zinc molybdenum oxide (ZnMoO<sub>4</sub>) (I4<sub>1</sub>/a) by DFT (r2SCAN) => volume per atom 11.2 Å³ per atom; vs experiment: ZnMoO4 (P-1): volume 14.27 Å³/atom (diffraction)
ZrPt (Pmma) by PET-OMat-S (machine-learned potential) => volume per atom 18.4 Å³ per atom; vs experiment: ZrPt (Pm-3m): volume 18.13 Å³/atom (diffraction)
CsLiCuAgBr<sub>4</sub> (C2) by BLYP => volume per atom 35.1 Å³ per atom
Ga3AlP2As2 (P3m1) by OFR2 => volume per atom 21.3 Å³ per atom
Ta4CO3 (Pm-3m) by DFT (r2SCAN) => volume per atom 11.1 Å³ per atom
WPtCd (P4/nmm) by DFT (PBEsol) => volume per atom 16.6 Å³ per atom
HgSc2Se2Te2 (C2), +1.5% biaxial strain in the (001) plane by N12 => volume per atom 33.5 Å³ per atom
Ti4RuAlC2 (P-6m2) by HSE12s => volume per atom 13.0 Å³ per atom
MgPd<sub>2</sub>Ag (P4/mmm) by SevenNet-0 (machine-learned potential) (remark: doubtful: it relaxed to a cell whose proportions differ from the given one's by over 8%) => volume per atom 16.5 Å³ per atom
Zr<sub>2</sub>Ge (I4/mcm) by HISS+SOC => volume per atom 19.8 Å³ per atom
InAuSb2 (Cmmm) by DFT (PBEsol) => volume per atom 25.6 Å³ per atom
Mo<sub>3</sub>W<sub>3</sub>Pt<sub>2</sub> (R32) by DFT (r2SCAN) => volume per atom 15.6 Å³ per atom
HfSn3SSe7 (P3m1), -2.4% biaxial strain in the (0001) plane by DFT (LDA) => volume per atom 23.2 Å³ per atom
Li<sub>2</sub>AgPS<sub>4</sub> (I-42m) by MACE-MPA-0 (machine-learned potential) => volume per atom 20.4 Å³ per atom
LuScO<sub>2</sub>BrCl (Pmm2) by r2SCAN+D3(BJ) => volume per atom 20.4 Å³ per atom
Na<sub>2</sub>SrSe<sub>2</sub> (P-3m1) by AM05 => volume per atom 27.7 Å³ per atom
LaYAg<sub>2</sub>Te<sub>4</sub> (P2<sub>1</sub>) by hybrid DFT (HSE06) => volume per atom 31.6 Å³ per atom
AuAgCuZn (F-43m) by MS2 => volume per atom 14.6 Å³ per atom
CoAgTe4 (P2/m), at 1 GPa by PET-OMAD-S (machine-learned potential) => volume per atom 23.7 Å³ per atom
MgHgO<sub>2</sub> (R-3m) by DFT (PBEsol) => volume per atom 13.3 Å³ per atom
NbCrCo (Imma), 12 GPa by r2SCAN+rVV10 => volume per atom 12.4 Å³ per atom
Ga<sub>3</sub>AlBN<sub>5</sub> (R3m) by PET-MAD-S 1.6 (machine-learned potential) => volume per atom 10.1 Å³ per atom
K<sub>3</sub>H<sub>2</sub>F (Immm), 1.5 GPa by SG4 => volume per atom 19.6 Å³ per atom
orthorhombic copper germanium selenide, +0.5% (001) biaxial strain by BEEF-vdW => volume per atom 23.1 Å³ per atom; vs experiment: unstrained Cu2GeSe3 (Cc): volume 21.48 Å³/atom (293 K, diffraction)
MgLi2SnSSe3 (Cm) by hybrid DFT (HSE06) => volume per atom 24.6 Å³ per atom
HfZrNbTe6 (P3m1) by rev-vdW-DF2 => volume per atom 29.6 Å³ per atom
TaTi<sub>2</sub>SiC<sub>4</sub> (P3m1) by MACE-MPA-0 (machine-learned potential) => volume per atom 12.7 Å³ per atom
InBiO4 (Cmmm), -1.5% biaxial strain in the (001) plane by HISS => volume per atom 12.6 Å³ per atom
ZnNbF<sub>6</sub> (P312), 20 GPa by DFT (r2SCAN) => volume per atom 10.4 Å³ per atom
In<sub>4</sub>Se<sub>3</sub>S (R3m), uniaxially strained by -1% along [11-20] by r2SCAN+D3(BJ) => volume per atom 28.6 Å³ per atom
LuAuO<sub>2</sub> (P6<sub>3</sub>/mmc) by r2SCAN+rVV10 => volume per atom 15.4 Å³ per atom
Bi<sub>2</sub>Te<sub>2</sub>S (C2/m) by HSE06+D3(BJ) => volume per atom 29.5 Å³ per atom; vs experiment: Bi2Te2S (R-3m): volume 32.29 Å³/atom (diffraction)